DFT results

Na2TiMoO6 (space group R3), +3% biaxial strain in the (0001) plane, other dimensions held by LDA -> energy relative to the unstrained cell 18.76 meV/atom, mean in-plane stress, positive in tension 8.381 GPa
Ca2TiSnO6 (space group P4/mmm) by MACE-MPA-0 (machine-learned potential) -> volume 13 Å³ per atom
Cu1 Ir1 (space group P-6m2) by PBEsol -> bulk modulus 267 GPa
chalcopyrite copper indium selenide by HSE06 (remark: doubtful: the step to a band edge, which was taken from another method's bands, may not hold here) -> calculated smallest direct gap 0.774 eV [lab value: band gap = 0.98 eV (chalcopyrite)]
B4 Cr3 (space group Immm) by PBE -> volume 8 Å³ per atom [lab value: volume = 8.20 Å³/atom (diffraction)]
Ag1 Al1 (space group P-6m2), biaxially strained by -1% in the (0001) plane by EAM (force field) (remark: doubtful: it relaxed to a cell whose proportions differ from the given one's by over 8%) -> energy relative to the unstrained cell 2.311 meV/atom, mean in-plane stress, positive in tension -2.261 GPa
w-aluminium nitride by rev-vdW-DF2 -> mean electron effective mass 0.30 electron masses
cubic disodium sulfide, (001)-plane biaxial strain: +1%, cell clamped out of plane by LDA -> calculated band gap 2.1 eV
B10 Ni1 Tb2 (space group Pbam) by PBE -> formation energy -0.5 eV per atom
C8 Mo1 Si7 (space group R3m) by r²SCAN+rVV10 -> density of states within about 0.4 eV of the Fermi level 0.131 states/eV per atom
In1 N7 Sc4 Y2 (space group I4mm), applied [100]–[001] shear of +0.75% by MACE-MPA-0+D3(BJ) (machine-learned potential) -> energy relative to the unstrained cell 0.305 meV/atom, shear stress 1.047 GPa
Hg3 S2 Se1 (space group I-4m2) by Stillinger-Weber (force field) -> bulk modulus 62 GPa